{"formula": "Si8BC6N", "sg": "P2_1/m, monoclinic", "xc": "DFT (r2SCAN)", "computed VBM–CBM gap [eV]": 0.1}
{"formula": "MoSn15Ge16Si31As", "sg": "P1, triclinic", "xc": "hybrid DFT (HSE06)", "computed VBM–CBM gap [eV]": 0.6}
{"formula": "alpha-PtO2", "sg": "P-3m1, trigonal", "xc": "hybrid DFT (HSE06)", "computed VBM–CBM gap [eV]": 3.0, "expt.": "PtO2 (P-3m1): band gap = 1.3 eV (film, optical)"}
{"formula": "chalcopyrite ZnSiP2", "sg": "I-42d", "xc": "hybrid DFT (HSE06)", "computed VBM–CBM gap [eV]": 2.0, "expt.": "band gap = 2.1 eV (chalcopyrite, earlier experiments on single crystals)"}
{"formula": "SrCaMgSi2O7", "sg": "Cmm2, orthorhombic", "xc": "hybrid DFT (HSE06)", "computed VBM–CBM gap [eV]": 6.3}
{"formula": "ordered Sn0.25Ge0.75Se", "sg": "Pm, monoclinic", "xc": "r2SCAN+rVV10", "computed VBM–CBM gap [eV]": 1.0}
{"formula": "marcasite-type FeSe2", "sg": "Pnnm, orthorhombic", "xc": "hybrid DFT (HSE06)", "computed VBM–CBM gap [eV]": 1.6, "expt.": "band gap = 0.9 eV"}
{"formula": "lithium magnesium aluminum telluride (LiMg2AlTe4)", "sg": "I-42m, tetragonal", "xc": "an optimally tuned hybrid with spin-orbit coupling", "computed VBM–CBM gap [eV]": 3.8}
{"formula": "HgBe2Se3", "sg": "Cc", "xc": "DD-r2SCANH with spin-orbit coupling", "computed VBM–CBM gap [eV]": 2.8}
{"formula": "lanthanum aluminum nitride (LaAl2N3)", "sg": "Cmc2_1, orthorhombic", "xc": "DD-RSH-CAM with spin-orbit coupling", "computed VBM–CBM gap [eV]": 3.2}
{"formula": "ordered Mg0.2Cd0.8O", "sg": "C2/m, monoclinic", "xc": "DD-r2SCANH with spin-orbit coupling", "computed VBM–CBM gap [eV]": 2.1}
{"formula": "LiGeNbO5", "sg": "Pnma, orthorhombic", "xc": "hybrid DFT (HSE06)", "computed VBM–CBM gap [eV]": 5.3}
{"formula": "calcium mercury cadmium fluoride (CaHg2Cd3F12)", "sg": "Pmm2, orthorhombic", "xc": "DD-RSH-CAM with spin-orbit coupling", "computed VBM–CBM gap [eV]": 7.1}
{"formula": "K8Ta7MoO23N", "sg": "P4mm", "xc": "r2SCANh", "computed VBM–CBM gap [eV]": 2.5}
{"formula": "thallium barium rhenium oxide (TlBa2ReO6)", "sg": "C2/m, monoclinic", "xc": "hybrid DFT (HSE06)", "computed VBM–CBM gap [eV]": 2.8}
{"formula": "Y-Hf compound Y2Hf3", "sg": "Pbcm, orthorhombic", "xc": "DFT (r2SCAN)", "computed VBM–CBM gap [eV]": 0.0}
{"formula": "Ac-Pd-Be compound AcPd3Be2", "sg": "P6/mmm, hexagonal", "xc": "DFT (r2SCAN)", "computed VBM–CBM gap [eV]": 0.0}
{"formula": "manganese aluminum germanide (MnAlGe)", "sg": "P4mm, tetragonal", "xc": "DFT (r2SCAN)", "computed VBM–CBM gap [eV]": 0.0, "expt.": "MnAlGe (P4/nmm): band gap = 0 eV (metallic, no gap)"}
{"formula": "barium copper silver arsenide (Ba2CuAgAs2)", "sg": "Pmma, orthorhombic", "xc": "hybrid DFT (HSE06)", "computed VBM–CBM gap [eV]": 0.4}
{"formula": "GdAgMg8Hg22Te32", "sg": "Cm, monoclinic", "xc": "hybrid DFT (HSE06)", "computed VBM–CBM gap [eV]": 0.9}
{"formula": "lanthanum tungsten nitride (LaWN3)", "sg": "Pna2_1, orthorhombic", "xc": "hybrid DFT (HSE06)", "computed VBM–CBM gap [eV]": 1.5, "expt.": "LaWN3 (R3c): band gap = 1.2 eV (powder)"}
{"formula": "SnSiO3", "sg": "P2_1/c, monoclinic", "xc": "hybrid DFT (HSE06)", "computed VBM–CBM gap [eV]": 3.5}
{"formula": "strontium calcium tungsten oxide (Sr2CaWO6)", "sg": "P2_1/c, monoclinic", "xc": "hybrid DFT (HSE06)", "computed VBM–CBM gap [eV]": 4.7, "expt.": "band gap = 3.51 eV (double perovskite, powder, optical gap quoted from earlier work)"}
{"formula": "Th2Ta2O9", "sg": "C2221", "xc": "DD-RSH-CAM with spin-orbit coupling", "computed VBM–CBM gap [eV]": 5.8}
{"formula": "cadmium gallium tin nitride (CdGa2SnN4)", "sg": "I-4, tetragonal", "xc": "G0W0 with spin-orbit coupling", "computed VBM–CBM gap [eV]": 1.4}
{"formula": "silver magnesium oxide (AgMg15O16)", "sg": "I4/mmm, tetragonal", "xc": "hybrid DFT (HSE06)", "computed VBM–CBM gap [eV]": 1.8}
{"formula": "MgGeO3", "sg": "C2/m, monoclinic", "xc": "hybrid DFT (HSE06)", "computed VBM–CBM gap [eV]": 4.8, "expt.": "MgGeO3 (Pbca): optical gap = 5.68 eV (polycrystal, 295 K, diffuse reflectance)"}
{"formula": "strontium gallium germanide (Sr2Ga3Ge)", "sg": "Fmmm, orthorhombic", "xc": "DFT (r2SCAN)", "computed VBM–CBM gap [eV]": 0.0}
{"formula": "SrGe(BO3)2", "sg": "R-3, rhombohedral", "xc": "hybrid DFT (HSE06)", "computed VBM–CBM gap [eV]": 6.5}
{"formula": "beryllium scandium nitride (Be9Sc2N8)", "sg": "P6_3/mmc, hexagonal", "xc": "hybrid DFT (HSE06)", "computed VBM–CBM gap [eV]": 2.4}
{"formula": "Li16O7(O2)", "sg": "I4/mmm", "xc": "hybrid DFT (HSE06)", "computed VBM–CBM gap [eV]": 5.3}
{"formula": "Cs-In-Bi compound Cs2InBi3", "sg": "R3m, rhombohedral", "xc": "r2SCAN+rVV10", "computed VBM–CBM gap [eV]": 0.0}